| formula | space group | system | method | remark | result | measured |
|---|---|---|---|---|---|---|
| MoCo | Pmma | - | MS1 | - | density of states within about 0.2 eV of the Fermi level 0.835 states/eV per atom; mean Fermi velocity 4.179 10⁵ m/s | - |
| trigonal BPt | P-3m1 | - | r²SCAN | - | bulk modulus 212 GPa | - |
| rhombohedral La2PtRh3 | R-3m | - | HSE06 | without LO-TO splitting | top optical phonon 233 cm-1 | - |
| rhombohedral Mg2SeTe | R3m | - | r²SCAN | - | calculated band gap 2.38 eV | - |
| orthorhombic BaO2Sn | Pmmn | - | r²SCAN | - | volume 24.4 Å³/atom | - |
| V2RhGa | P4/mmm | - | MACE-MPA-0 (machine-learned potential) | - | energy of formation -0.35 eV/atom | - |
| cubic AlB3N4 | P-43m | - | PET-OMAD-S (machine-learned potential) | - | energy of formation -1.11 eV/atom | - |
| tetragonal CaNi3Sc2 | P4/mmm | - | optB88-vdW | doubtful: it includes the strain energy of another functional's geometry | energy of formation -0.45 eV/atom | - |
| rhombohedral AlBGa2N4 | R3m | - | rMS-RPBEl | - | volume 9.9 Å³/atom | - |
| hexagonal C2GaSiZr4 | P-6m2 | - | PET-OMAD-S (machine-learned potential) | without LO-TO splitting | top optical phonon 577 cm-1 | - |
| NbS | P-6m2 | +2% biaxial strain in the (10-10) plane | SevenNet-0 (machine-learned potential) | - | volume 16.2 Å³/atom | unstrained NbS (P-6m2): volume 15.55 Å³/atom (diffraction) |
| trigonal Cd3S2Se4Zn3 | P3m1 | - | r²SCAN | - | volume 24.6 Å³/atom | - |